PET-OMat-S (machine-learned potential) gives HgZnTe₂ (P4̄m2) a cell volume per atom of 33.1 A^3/atom.

DFT (PBEsol) predicts that Pb₂ZrSnO₆ (P4mm) has a cell volume per atom of 14.1 A^3/atom.

DFT-LDA predicts that shandite (Ni₃Pb₂S₂) ((0001) plane strained biaxially by +3%) has a cell volume per atom of 17.1 A^3/atom. In the lab, unstrained Ni3Pb2S2 (R-3m) shows a volume of 17.51 Å³/atom (diffraction).

DFT (PBEsol) gives Li6MgF8 (Fm-3m) (-1% biaxial strain in the (110) plane) a cell volume per atom of 8.9 A^3/atom.

DFT (PBEsol) gives Ca2ZnO3 (Immm) a cell volume per atom of 12.4 A^3/atom.

DFT (PBEsol) gives Zn2Sn3O8 (P63mc) a cell volume per atom of 12.2 A^3/atom.

DFT (PBE) predicts that SnGeTe₄ (Cmmm) has a cell volume per atom of 33.9 A^3/atom.

r2SCAN meta-GGA gives Ta2TiC3 (P-3m1) a cell volume per atom of 10.8 A^3/atom.

PET-OMat-S (machine-learned potential) gives Sn2GeSi7 (Cm) a cell volume per atom of 23.3 A^3/atom.

SevenNet-l3i5 (machine-learned potential) gives WMoAl₁₀ (P312) ((101̄0) plane strained biaxially by +2%) a cell volume per atom of 15.7 A^3/atom.

PET-OMat-S (machine-learned potential) gives Mo₇CrN₈ (Cm) ((001) plane strained biaxially by -1.5%) a cell volume per atom of 9.7 A^3/atom.

SevenNet-0 (machine-learned potential) predicts that HfNb₂CN₂ (P3m1) ((0001) plane strained biaxially by -1.5%) has a cell volume per atom of 11.3 A^3/atom.

DFT (PBEsol) predicts that In₆Sb₅N (P31m) has a cell volume per atom of 30.4 A^3/atom.

DFT (PBEsol) predicts that Fe₃Co₈Pd (P2/m) ((010) plane strained biaxially by +2%) has a cell volume per atom of 11.1 A^3/atom.

RPBE predicts that LaAu₃GaAl (P2/m) has a cell volume per atom of 21.0 A^3/atom.

r2SCAN meta-GGA predicts that 2H-ZnS (initially wurtzite) has a cell volume per atom of 19.6 A^3/atom. As measured, it has a volume of 19.81 Å³/atom (diffraction).

SevenNet-0 (machine-learned potential) predicts that SnGe₂Si₃N₈ (Pm) (-3% [100] uniaxial strain) has a cell volume per atom of 12.1 A^3/atom.

DFT-LDA predicts that beta-In2Se3 (R-3m) has a cell volume per atom of 24.4 A^3/atom. Measurements on it find a volume of 27.85 Å³/atom (diffraction).

EAM (force field) gives FePt₂Ni₄ (R3̄m) a cell volume per atom of 11.9 A^3/atom.

DFT (PBEsol) gives GaAlP2 (Cm) (+0.8% biaxial strain in the (001) plane) a cell volume per atom of 20.5 A^3/atom.

PBEsol+D3 gives Al₂SeS (P6₃mc) a cell volume per atom of 22.7 A^3/atom.

r2SCAN+D3(BJ)-ATM predicts that Mg₂Cd₂CaZnO₆ (Cm) has a cell volume per atom of 14.0 A^3/atom.

DFT (PBEsol) gives Ti₂AlSn (P6₃/mmc) a cell volume per atom of 18.0 A^3/atom.

PBE+U gives GdPrIn (Pnma) a cell volume per atom of 31.1 A^3/atom.